HfNb2Pd15Si3 in Cmmm (-1.6% axial strain in the [010] direction) was studied in r2SCAN, where its lattice constant a equals 5.610 Å, its lattice constant b equals 16.54 Å, its lattice constant c equals 6.915 Å, its density equals 10.58 g/cm³, its mean distance to the nearest neighbour equals 2.531 Å and its shortest distance from Si to its first shell of neighbours equals 2.442 Å.
Within PBEsol, SnHg2Zn2Se5 in R3m is found to have a formation energy of -0.34 eV per atom.
Within HSE06, UCu2Sn2 in P4/nmm is found to have a magnetic moment of 0.59 μB per atom.
Sc2Ni3Cu3 in R32 was studied in r2SCAN, where its density of states within about 0.2 eV of the Fermi level equals 0.561 states/eV per atom.
In3GaAs2Sb2 in Fmm2 (-0.75% biaxial strain parallel to (001)) was studied in PBEsol, where its volume equals 29.4 Å³ per atom.
Na5BiO5 in C2/m was studied in r2SCAN, where its electron effective mass equals 0.42 electron masses.
Within HSE06, RuRhNiCo in Cmm2 (remark: doubtful: the cell isn't fully relaxed) is found to have a density of states within about 0.2 eV of the Fermi level of 0.515 states/eV per atom, a spin polarisation near the Fermi level of -43.33 % and a largest spin moment on one atom of 2.298 μB.
Pt3Ni4Cu in I4/mmm was studied in rMS-RPBEl, where its magnetic moment equals 0.48 μB per atom.
Ga2Sb2Se3Te3 in P2/m was studied in LDA, where its formation energy equals -0.20 eV per atom.
Within PBEsol, NiSbO2 in C2221 (ferromagnetic (001) planes stacked antiferromagnetically) is found to have a volume of 13.3 Å³ per atom.
Within v2-sregTM, CdMoN2 in P63mc (-1.5% axial strain in the [0001] direction) is found to have a calculated band gap of 0.00 eV.
Within r2SCAN, Li2Al2GeO6 in C2/m (remark: doubtful: it includes the strain energy of another functional's geometry) is found to have a formation energy of -2.69 eV per atom.
nitrogen in Immm (P = 1.5 GPa) was studied in HSE06+D3 (remark: doubtful), where its hole mass (harmonic mean over directions) equals 4.224 m_e.
Pb4Nb2O9 in P63/m was studied in SevenNet-l3i5 (machine-learned potential), where its volume equals 16.7 Å³ per atom.
Ca2MnI6 in P-31m (at 1 GPa) was studied in MVS, where its magnetic moment equals 0.56 μB per atom.
cubic antiperovskite Ca3GeO in Pm-3m (at 3 GPa) was studied in HSE06, where its volume equals 20.2 Å³ per atom. In the lab, Ca3GeO (Pm-3m) at ambient pressure shows a volume of 21.14 Å³/atom (diffraction).
Within HSE06, Ti3Si3CN5 in P3m1 is found to have a density of states within about 0.4 eV of the Fermi level of 0.212 states/eV per atom.
GaBN2 in P3m1 was studied in LDA (remark: without LO-TO splitting), where its highest zone-center phonon equals 1078 cm⁻¹.
ordered Ta0.8Nb0.2Se2 in Cm was studied in vdW-DF-cx (remark: doubtful: it includes the strain energy of another functional's geometry), where its formation energy equals -0.84 eV per atom.
RbGaAsH in P63mc was studied in PBEsol, where its shear modulus (Hill average) equals 22.89 GPa, its Young's modulus (Hill average) equals 56.40 GPa, its elastic constant C11 equals 77.96 GPa, its elastic constant C12 equals 29.75 GPa and its elastic constant C13 equals 16.75 GPa.
Within PBEsol, DyPd5Ge2 in Immm is found to have a density of states within about 0.2 eV of the Fermi level of 1.245 states/eV per atom, a spin polarisation near the Fermi level of -72.85 % and a largest spin moment on one atom of 4.566 μB.
Na3SeO4F in I4/mcm was studied in HSE06, where its calculated band gap equals 5.68 eV.
Within PBEsol, YPd5Se in P4/mmm (with the lattice vectors of YPd5Te) is found to have a density of states within about 0.2 eV of the Fermi level of 0.485 states/eV per atom.
RuCoO3 in R-3 was studied in PBEsol, where its largest spin moment on one atom equals 0.716 μB.